Computed values

Pt₉ZnSn₂ (No. 123), neutral antisite Sn on the Pt sublattice (site 4 of 4), 24-atom supercell
functional: hybrid DFT (HSE06)
DOS within ~0.4 eV of EF: 0.216 states/eV per atom

CuMn₄GaSe₈ (No. 119)
functional: DFT (PBEsol)
DOS within ~0.4 eV of EF: 0.653 states/eV per atom
spin polarisation of the electronic states near the Fermi level: -4.27 %
largest atomic spin magnetic moment: 3.411 μ_B

Fe3Ge (Fm-3m)
functional: DFT (LDA)
DOS within ~0.4 eV of EF: 0.937 states/eV per atom
spin polarisation of the electronic states near the Fermi level: -0.72 %
largest atomic spin magnetic moment: 2.532 μ_B
experiment: Fe3Ge (Pm-3m): ordered moment = 2.2 μB (for Fe, by magnetisation measurements)

Sc₄Rh₂CuZn (No. 166), neutral Sc vacancy (8-fold site), 32-atom supercell
functional: HSE12s
DOS within ~0.4 eV of EF: 0.539 states/eV per atom

Pd₁₂NiSn₃ (No. 123), neutral N at an interstitial site, 32-atom supercell
functional: DFT (r2SCAN)
DOS within ~0.4 eV of EF: 0.635 states/eV per atom

TaNb₂W₂Mo (No. 38), neutral Nb vacancy (14-fold site), 24-atom supercell
functional: DFT (PBEsol)
DOS within ~0.4 eV of EF: 0.758 states/eV per atom

alpha-Ta2C (P-3m1), Si substituting for C, 1 in 9
functional: SG4
DOS within ~0.4 eV of EF: 0.345 states/eV per atom

ordered CaZn₂Ga₁.₅Al₀.₅ (No. 21)
functional: DFT (r2SCAN)
DOS within ~0.4 eV of EF: 0.312 states/eV per atom

Hf₂Sb (No. 139), Si substitutional on Sb, sublattice concentration 1/16
functional: DFT (PBEsol)
DOS within ~0.4 eV of EF: 0.699 states/eV per atom

Zr₂RuGe₂ (No. 127)
functional: DFT (PBEsol)
DOS within ~0.4 eV of EF: 0.448 states/eV per atom

Zr4Ru7Si6 (Im-3m), Ti substituting for Zr, 1 in 8
functional: OFR2
DOS within ~0.4 eV of EF: 0.647 states/eV per atom

ordered HfNbSe₀.₅S₁.₅Te₂ (No. 1)
functional: DFT (LDA)
remark: doubtful: the average over energy may be far from the value at the Fermi level itself, and can even change the other way
DOS within ~0.4 eV of EF: 0.493 states/eV per atom

Ta₂Ru₅Co (No. 123)
functional: WC
DOS within ~0.4 eV of EF: 1.135 states/eV per atom

Ti₅Sn₃ (No. 193), Be substitutional on Sn, sublattice concentration 1/12
functional: DFT (r2SCAN)
DOS within ~0.4 eV of EF: 0.801 states/eV per atom

Ru₄Ir₅Co₃ (No. 156), Cu substitutional on Ru (site 1 of 4), doped with 25% copper
functional: MS-PBEl
DOS within ~0.4 eV of EF: 0.972 states/eV per atom
spin polarisation of the electronic states near the Fermi level: -3.20 %
net spin magnetisation per cell: 5.505 μ_B
largest atomic spin magnetic moment: 1.724 μ_B

Cr₃WMo₂C₆ (No. 156), Mn substitutional on Cr (site 2 of 3), doped with 16.7% manganese
functional: optB86b-vdW
DOS within ~0.4 eV of EF: 0.351 states/eV per atom

Sr₂NiCuAs₂ (No. 187)
functional: DFT (r2SCAN)
remark: doubtful
DOS within ~0.4 eV of EF: 0.371 states/eV per atom

CuMn₅S₈ (No. 119), Al substitutional on Mn (4-fold site), sublattice concentration 1/10
functional: hybrid DFT (HSE06)
DOS within ~0.4 eV of EF: 0.300 states/eV per atom
spin polarisation of the electronic states near the Fermi level: 97.87 %
net spin magnetisation per cell: 26 μ_B
largest atomic spin magnetic moment: 4.028 μ_B

Co₃Ga₂Ge (No. 65), Al substitutional on Ge, sublattice concentration 1/4
functional: optPBE-vdW
DOS within ~0.4 eV of EF: 0.568 states/eV per atom
spin polarisation of the electronic states near the Fermi level: 21.62 %
net spin magnetisation per cell: 5.09 μ_B
largest atomic spin magnetic moment: 0.474 μ_B

Yb2SnGe2 (P4/mbm), Si substituting for Ge, 1 in 12
functional: DFT (r2SCAN)
remark: doubtful: the average over energy may be far from the value at the Fermi level itself, and can even change the other way
DOS within ~0.4 eV of EF: 4.205 states/eV per atom

PtAuBi6 (C2/m)
functional: DFT (PBEsol)
DOS within ~0.4 eV of EF: 0.483 states/eV per atom

CaPd₄Bi₂ (No. 136), Sr substitutional on Ca, sublattice concentration 1/4
functional: hybrid DFT (HSE06)
DOS within ~0.4 eV of EF: 0.394 states/eV per atom

Ag₂RhBr₆ (No. 162)
functional: OFR2
DOS within ~0.4 eV of EF: 0.811 states/eV per atom

Ni4Cu3Zn (I4/mmm), In substituting for Zn, 1 in 4
functional: DFT (r2SCAN)
DOS within ~0.4 eV of EF: 1.105 states/eV per atom